DFT results

MnPt2Ni5 intermetallic [No. 65], on the lattice of MnFe2Ni5 by PBEsol => average nearest-neighbor distance 2.477 Å, mean distance d_avg of the 12 nearest atoms from the Pt site 2.481 Å
manganese aluminum (MnAl) [No. 221] by PBEsol+SOC => density of states within about 0.2 eV of the Fermi energy 1.271 states/eV per atom, max. atomic spin moment ms 2.133 Bohr magnetons, largest absolute orbital contribution to an atom's magnetic moment 0.045 Bohr magnetons; vs experiment: MnAl (τ, P4/mmm): ordered moment = 1.94 μB (for Mn)
vanadium gallium silicide (V2GaSi) [No. 194] by PET-OMAD-S (machine-learned potential) (remark: without LO-TO splitting) => highest Γ-point phonon frequency 469 cm-1
Ca2SiTe4 [No. 74], Imma order with 62% unlike pairs by r2SCAN-L => computed band-gap energy 0.00 eV
tantalum osmium silver oxide (TaOsAgO6) [No. 149], +2% biaxial strain in the (0001) plane, other dimensions held by HSE06 => computed band-gap energy 0.00 eV
Y2ScIrIn3Sn2 [Amm2] by SevenNet-0 (machine-learned potential) (remark: doubtful: it relaxed to a cell whose proportions differ from the given one's by over 8%; without LO-TO splitting) => highest Γ-point phonon frequency 173 cm-1
CuV6TeSe [No. 174], on the lattice of Ti6CuTeSe by PBEsol+DMFT => maximum long-time d-shell magnetic moment in the paramagnetic phase 0.649 Bohr magnetons, largest instantaneous d-shell magnetic moment 2.138 Bohr magnetons, effective mass enhancement 1.659
lithium zirconium carbide (LiZr3C2) [No. 194] by PBEsol => computed band-gap energy 0.00 eV
LaY3Zn3Ga intermetallic [No. 160], R3m order with 50% unlike pairs by HSE06 => density of states within about 0.4 eV of the Fermi energy 0.654 states/eV per atom
La6FeBi2 [P-62m], on the lattice of Y6FeBi2 by optB86b-vdW+U+SOC => computed band-gap energy 0.00 eV
tin platinum sulfide (SnPtS4) [No. 12] by HSE06 (remark: doubtful: it includes the strain energy of another functional's geometry) => ΔEf -0.44 eV atom⁻¹
CrTi3CN [No. 38], spins up-up-down by LDA => average volume per atom 11.3 Å3/atom
silver dicyanamide (AgC2N3) [No. 62] by r²SCAN => lattice parameter a 16.07 Å, cell parameter along the b axis 3.504 Å, cell parameter along the c axis 6.198 Å, ρ 3.309 g/cc, average nearest-neighbor distance 1.339 Å, d_min(N–first shell) 1.171 Å; vs experiment: a = 16.133, b = 3.612, c = 5.983 Å (diffraction, on the paper's own axes)
YGeSi [No. 63] by HSE06 => average volume per atom 20.7 Å3/atom
Ag2GeS3 [Cmc21] by PBEsol => ΔEf -0.24 eV atom⁻¹; vs experiment: formation enthalpy = -198 kJ/mol (298 K, EMF)
Kr [Fm-3m] by PBEsol => computed minimum direct band gap 7.198 eV; vs experiment: Kr (solid, Fm-3m): band gap = 11.61 eV